silicon-I, (C(i) + B(Si)) complex, charge 0, C2v symmetry, atom: the defect's C, with 1 B and 2 Si as neighbours; DFT-r2SCAN; on-site force constant (stiffest axis, with all other atoms held): 33.2 eV/Å²; on-site force constant (middle axis, with all other atoms held): 22.8 eV/Å²; on-site force constant (softest axis, with all other atoms held): 4.57 eV/Å²
reaction SiH4* + Cl* → SiH3* + HCl* on Si-terminated ZrSi2(021) (axes c < a < b); harmonic transition-state theory on optB88-vdW//rev-vdW-DF2 (remark: the same calculation in rev-vdW-DF2 missed its lab check on barriers; probably too high; only an estimate, as no saddle converged); log10 of the forward rate constant in s⁻¹ (200 °C, per site at unit coverages): -3.1; log10 of the forward rate constant in s⁻¹ (300 °C, per site at unit coverages): -0.3; log10 of the forward rate constant in s⁻¹ (400 °C, per site at unit coverages): 1.6; log10 of the backward rate constant in s⁻¹ (300 °C, per site at unit coverages): 5.9
Sb ad-cluster of 2 atoms on Cu(111), unreacted on the surface; DFT-PBEsol (remark: the same calculation in r2SCAN+rVV10 missed its lab check); energy of the heaped or upright form less the flat-lying form: 2.27 eV
gaseous NbO(OMe), name: methoxooxoniobium; ωB97M-V//ωB97X-D3(BJ) (remark: a ground state's spin is unsure; spin-contaminated); change in the anion's energy on relaxing from the neutral's geometry: -0.13 eV
amorphous In-Ga-Zn-O (In:Ga:Zn = 1:3:6), O atom (bonded to 4 Zn; 3.58 Å from the defect) at interstitial H (charge -1; as a hydroxyl; nearest metals Ga at 2.4 Å, Zn at 2.5 Å, Zn at 2.6 Å, Zn at 2.7 Å and Ga at 2.9 Å); DFT-r2SCAN (remark: such values missed their lab check; a learned potential made the glass; metals trap two of the electrons, and in HSE06 such forms are almost never as stable as charge +1; includes a lasting rearrangement of the glass); quadrupole coupling C_Q of ¹⁷O: 0.70 MHz; field-gradient asymmetry η: 0.68
first intermediate in the aqueous cleavage of the Si-O bond of SiF3-OB(OH)2 (a cluster model of borosilicate glass) by HF with H3O⁺, 3 further explicit waters, etchant at 1 mol/L, its parts already together, associative path; at this point: adduct; B3LYP-D4/C-PCM; Si-O distance (bond to the leaving group): 1.656 Å
the reaction star-C4* → CCC* + C* on Al/Ni-terminated NiAl(110), star-C4: three bare carbon atoms around a fourth; harmonic transition-state theory on optB88-vdW//rev-vdW-DF2 (remark: the same calculation in rev-vdW-DF2 missed its lab check on barriers); log10 of the forward rate constant in s⁻¹ (200 °C): 5.9; log10 of the forward rate constant in s⁻¹ (300 °C): 7.2; log10 of the forward rate constant in s⁻¹ (400 °C): 8.2; log10 of the backward rate constant in s⁻¹ (300 °C, per site at unit coverages): -4.4
gas-phase dissociative ionization e⁻ + i-C3F7OCH3 → i-C3F7⁺ + OCH3 + 2 e⁻, parent molecule: heptafluoroisopropyl methyl ether; ωB97M-V//ωB97X-D3(BJ); thermochemical threshold energy at 0 K: 13.82 eV
O interstitial in a stack of monoclinic HfO2(001) between two TaC(001) electrodes, located in the electrode at a distance of 3.9 Å from interface #2, areal concentration 7.5×10¹³ cm⁻²; DFT-PBEsol (remark: one site in one model; not checked against measurements); formation energy at the electrode's Fermi level (against O2 molecules): 1.07 eV
N-decorated O vacancy near the interface of amorphous HfO2 on amorphous In3GaZn2O8, a-In3GaZn2O8 side of interface 2, d = 0.5 Å; TASK (remark: one site in one model; shallow levels aren't counted; includes a wider rearrangement of the stack); stable charge with the Fermi level at the VBM of amorphous In3GaZn2O8: 3 e; stable charge with the Fermi level at the CBM of amorphous In3GaZn2O8: -1 e
an isolated pair of neutral N and Si atoms, lowest electronic state found, head-on collision, by centre-of-mass energy; scalar-relativistic MP2 (remark: not checked against measurements; the basis may hold a barely bound electron too tightly); distance of closest approach (at 3000 eV): 0.1747 Å
AlH2(Me-amd)(ads) on Rh(111), Me-amd: N,N'-dimethylacetamidinate; rev-vdW-DF2 (remark: this method missed its lab check on binding energies; a bond is so stretched that an adsorbate may be little more than its pieces; some starts fell apart, so it may be short-lived); harmonic free energy of adsorption at 10 Pa (200 °C): -2.37 eV; harmonic free energy of adsorption at 10 Pa (300 °C): -2.12 eV; harmonic free energy of adsorption at 10 Pa (400 °C): -1.86 eV
benzene adsorbed on amorphous SiO2 with 4.1 OH per nm², adsorbed without dissociation, 0.69/nm²; r²SCAN+rVV10 (remark: one small patch, and a learned potential made the glass; the surface is metastable, as it has a lower form); net Bader charge on the adsorbate: 0.04 e; vacuum level shift on adsorption: -0.01 eV
2H-MoSe2 (P63/mmc) containing 2.0×10²¹ cm⁻³ substitutional Ta_Mo defects (12.5% of Mo sites), non-SOC calculation, bulk layered phase, ordered array of charge-neutral dopants, undoped lattice constants from r2SCAN+rVV10; r²SCAN on r²SCAN+rVV10 geometries (remark: the same calculation in HSE06 missed its lab check; the sampled k-points may miss some valleys); optical effective mass (undoped host with as many holes in jellium): 1.07 m_e; unscreened plasma energy (undoped host with as many holes in jellium): 1.61 eV
Al2O3 layer on the (0001) surface of Al0.25Ga0.75N, N atom (bonded to 4 Ga at 1.95 to 1.96 Å; 6.1 Å into the Al0.25Ga0.75N from the interface at the N face (000-1) of Al0.25Ga0.75N) in a stack; HSE06 ΔSCF (remark: atoms' shifts narrowly missed their lab check; one small model of the interface; the glass has partly ordered); core-level N 1s binding-energy shift (relative to the mean line inside the Al0.25Ga0.75N): 0.08 eV
m-hafnium oxide, As(O), 4e Wyckoff site with mixed coordination by hafnium (3) and oxygen (1), ⟨d⟩ = 2.19 Å over all neighbours; DFT-HSE06 (remark: an unsure finite-size correction; the host's gap may be too narrow; not checked against measurements); transition level above valence band (+5/+3): 1.95 eV; transition level below conduction band (+5/+3): 3.73 eV
reaction Ti(N(CH3)2)2(NH3)Cl2* → Ti(N(CH3)2)2Cl2* + NH3* on N/Ti-terminated TiN(100); harmonic transition-state theory on rev-vdW-DF2 (remark: this method missed its lab check on barriers); log10 of the forward rate constant in s⁻¹ (200 °C): 0.5; log10 of the forward rate constant in s⁻¹ (300 °C): 2.8; log10 of the forward rate constant in s⁻¹ (400 °C): 4.4; log10 of the backward rate constant in s⁻¹ (300 °C, per site at unit coverages): 3.1
N_O defect in a-In-Ga-Zn-O with a cation ratio of In:Ga:Zn = 1:1:4, at the oxygen position bound to zinc at 1.91, 1.95 and 1.96 Å and to indium at 2.18 Å before defect formation; HSE06 (relaxed in HSE06) (remark: a learned potential made the glass; not checked against measurements, and a related check on crystals missed; the RPA puts such levels lower in energy; one site in one model); transition level below conduction band (+1/-1): 0.84 eV
gas-phase dissociative ionization e⁻ + ZnEt(NEtMe) → ZnEt⁺ + NEtMe + 2 e⁻; PBE0-D3(BJ)//ωB97X-D3(BJ) (remark: not checked against measurements); thermochemical threshold energy at 0 K: 9.77 eV
the aqueous oxidation of the Si-Ge bond of Si(OSiH3)2(GeH3)-GeH3 (a cluster model of SiGe under its native oxide) by H2O2, 3 further explicit waters, etchant at 1 mol/L, multistep oxidation; ωB97M-V/SMD//B3LYP-D4 (remark: this method missed its lab check; ωB97M-V's barriers for Ge and SiGe are far above those from measured etch rates); Gibbs energy barrier at 25 °C (largest rise from the reactants or any minimum reached first): 102.8 kJ/mol; log10 of the Eyring rate per bond in s⁻¹ (25 °C, 1 mol/L of etchant): -5.2; log10 of the second-order Eyring rate constant per bond in L mol⁻¹ s⁻¹ (25 °C, dilute limit): -5.2
Ga2O3 (amorphous), Ga atom (bonded to 4 O; 3.98 Å from the defect) at an O vacancy (charge 0; the missing O was bonded to 3 Ga; nearest metals Ga at 1.5 Å, Ga at 1.7 Å, Ga at 2.2 Å, Ga at 3.3 Å and Ga at 3.5 Å); HSE06 on r²SCAN geometries (remark: such values missed their lab check; a learned potential made the glass); quadrupole coupling C_Q of ⁷¹Ga: 24.2 MHz
AlB2-type NbB2 in P6/mmm; r²SCAN+rVV10//rev-vdW-DF2 (remark: not checked against measurements); formation energy: -0.77 eV per atom; vs observed: formation enthalpy = -247 kJ/mol (298 K, oxygen bomb calorimetry)
one Ca adatom on free-standing monolayer 1H-MoS2 with a 21.8° pentagon-heptagon tilt boundary containing S-S bonds; rev-vdW-DF2 on r²SCAN+rVV10 geometries (remark: not checked against measurements); barrier to pass through the sheet from where it lands: 2.76 eV
the aqueous cleavage of the Si-O bond of Si(OSiH3)2F-OSiH3 (a cluster model of SiO2) by water (helped by NH4⁺), 3 further explicit waters, etchant at 1 mol/L, associative path; LC-ωPBE-D3(BJ)/SMD//B3LYP-D4 (remark: this method missed its lab check; in ωB97M-V/SMD it lies below a neighboring minimum, so is no barrier from that side); Gibbs energy of the second transition state relative to the separated reactants (H transfer, 25 °C): 52.9 kJ/mol; Gibbs energy of the third transition state relative to the separated reactants (H transfer, 25 °C): 61.6 kJ/mol; Gibbs energy of the fourth transition state relative to the separated reactants (Si-O breaks, 25 °C): 63.6 kJ/mol